Calculated properties

When Zn2SnSiAs4 (I-42m, #121) (at a pressure of 0.5 GPa) is calculated with MACE-MPA-0 (machine-learned potential), the average volume per atom is 24 Å3/atom.

When ordered Mg0.75Hg0.25Se (P-43m, #215) ((111)-plane biaxial strain: +1.6%) is calculated with GGA-PBEsol, the average volume per atom is 27 Å3/atom.

We ran r2SCAN+rVV10 on tetragonal scheelite bismuth vanadate ((110)-plane biaxial strain: -3%) and found that its average volume per atom is 12 Å3/atom. Experimentally, unstrained BiVO4 (Pbcn) has a volume of 13.46 Å³/atom (diffraction).

We ran r2SCAN+rVV10 on magnesium molybdate (MgMoO4) (Cmcm, #63) and found that its average volume per atom is 13 Å3/atom. Measurements on MgMoO4 (C2/m) find a volume of 13.23 Å³/atom (293 K, diffraction).

When LaAgSi (I41md, #109) ((001)-plane biaxial strain: -1.2%) is calculated with GGA-PBEsol, the average volume per atom is 23 Å3/atom.

When fcc platinum ([001] axis strained uniaxially by +2%) is calculated with OFR2, the average volume per atom is 15 Å3/atom. Measurements on unstrained Pt (Fm-3m) find a volume of 15.08 Å³/atom (diffraction).

We ran r2SCAN meta-GGA on NbCrCo (Imma, #74) (at a pressure of 3 GPa) and found that its average volume per atom is 13 Å3/atom.

We ran DFT-LDA on Na2TlPSe4 (I-42m) (at 6 GPa) and found that its average volume per atom is 22 Å3/atom.

We ran HSE03 on Ca6MgCd3Al2 (I4mm, #107) and found that its average volume per atom is 28 Å3/atom.

We ran WC on BaZnCdO3 (Imm2, #44) and found that its average volume per atom is 15 Å3/atom.

When Y4AlGaN6 (C2/m, #12) is calculated with r2SCAN meta-GGA, the average volume per atom is 13 Å3/atom.

When Ba4RhAsBrCl (P2/m, #10) ([010] axis strained uniaxially by +1%) is calculated with SevenNet-0 (machine-learned potential), the average volume per atom is 37 Å3/atom.

We ran GGA-PBEsol on Si2GeC (Cm, #8) and found that its average volume per atom is 15 Å3/atom.

We ran r2SCAN meta-GGA on TaNi2Si2 (I4/mmm, #139) and found that its average volume per atom is 13 Å3/atom.

We ran GGA-PBEsol on SrCaHf2N4 (P4mm) and found that its average volume per atom is 16 Å3/atom.

When GaAl3AsSb3 (P3m1) is calculated with optB88-vdW, the average volume per atom is 29 Å3/atom.